WMoSe4 (C2/m), atomically thin sheet, layer number N = 1 / DFT-PBEsol / calculated band gap E_g: 1.59 eV [measured: Mo0.5W0.5Se2 (monolayer, P63/mmc): optical gap = 1.65 eV (monolayer, 12 K, photoluminescence)]
TaNbP2O10 (P4mm) / DFT-PBEsol / incompressibility: 130 GPa
(11-20)-oriented wurtzite aluminium antimonide surface, 8.7 Å slab / rSCAN / electron affinity (EA): 3.80 eV [measured: AlSb (cubic, F-43m): electron affinity = 3.6 eV]
NdMn6SiGe5 (P-6m2) / MACE-MPA-0 (machine-learned potential) / mean atomic volume: 14.8 Å^3/atom
IrRuRh3NiAl6 (Fmmm) / SevenNet-l3i5 (machine-learned potential) / polycrystalline shear wave velocity: 2.576 km s⁻¹ / Debye temperature derived from elastic moduli: 364.1 K
BiInSe3 (C2/m), atomically thin sheet, 2L / PET-OMat-S+D3(BJ) (machine-learned potential) / cleavage energy: 0.38 J m-2
CdMg4SeTe4 (R-3m), substitutional Sb on the Te site (SbTe) (next to 3 Cd and 3 Mg), sublattice concentration 1/12 / optB88-vdW / DOS within ~0.4 eV of E_F: 0.207 states/eV per atom
H2Al2SO3, neutral Al vacancy (VAl) (4-fold site) in a sheet, periodic cell with 32 atoms / PBE+D3(BJ) / calculated largest energy gap near the Fermi level: 2.586 eV / calculated energy separation between the highest filled and lowest empty states: 0.140 eV
TaSnS4 (P2/m) / MACE-MPA-0 (machine-learned potential) (remark: doubtful: it includes the strain energy of another functional's geometry) / formation energy from the elements: -0.65 eV per atom
(110)-oriented TiMoFe2 surface (P4/mmm), 6.3 Å slab / DFT-PBE / total magnetic moment per atom: 0.09 μB per atom
(001)-oriented HfTa2Ge2Si4 surface (C222), 6.7 Å slab / WC / work function Φ: 4.55 eV
(110)-oriented zinc blende aluminum monophosphide surface, 11.6 Å slab / HSE06@PBE / electron affinity (EA): 4.25 eV
Cu2InAlO4 (P-3m1) / DFT-PBE / mean atomic volume: 12.2 Å^3/atom
HfSnS2Se2 (Pm), atomically thin sheet, layer number N = 1 / PET-OMAD-S+D3(BJ) (machine-learned potential) / cleavage energy: 0.56 J m-2
Sc2Al, film, in (11-20) orientation,, thickness ≈ 7 Å / DFT-PBE / a: 6.162 Å / cell length b: 8.486 Å / average nearest-neighbor distance ⟨d_NN⟩: 2.906 Å / thickness t measured between outermost atomic centres: 5.120 Å
In6AlAs7 (I-4m2), neutral antisite As on the In sublattice (AsIn) (site 2 of 3), periodic cell with 28 atoms / DFT-PBE / calculated energy separation between the highest filled and lowest empty states: 0.000 eV
MoWSi4 (Cmmm) / r2SCAN+rVV10 / DOS within ~0.4 eV of E_F: 0.095 states/eV per atom
ZrMoTe8 (P422), neutral antisite Te on the Mo sublattice (TeMo), 40-atom supercell, referenced to the pure elements / PET-OMat-S (machine-learned potential) / energy of formation: 2.12 eV
Si5GeN8 (Pm), neutral N vacancy (site 7 of 8), 42-atom cell, from the pure elements / DFT-PBE / energy of formation: 5.40 eV
Ga3PO7 (R3m) / DFT (LDA) / mean atomic volume: 10.8 Å^3/atom [measured: volume = 10.98 Å³/atom (293 K, diffraction)]
(001)-oriented SrLaI4 surface (C2/c), 12.4 Å slab / DFT-PBE / average nearest-neighbor distance ⟨d_NN⟩: 3.279 Å / film thickness (nucleus to nucleus): 11.20 Å / separation of the closest pair of atoms: 3.164 Å
(110)-oriented TiSnS4 surface (Imma), 10.2 Å slab / DFT-PBE / E_vac − E_VBM: 6.27 eV
(11-20)-oriented InGaSb2 surface (P3m1), 9.1 Å slab / PBEsol+D3 / surface energy γ: 0.55 J m-2
rhombohedral Al4C3 (R-3m) / HSE06+D3(BJ) / calculated band gap E_g: 2.19 eV [measured: band gap = 3.0 eV (approximate value)]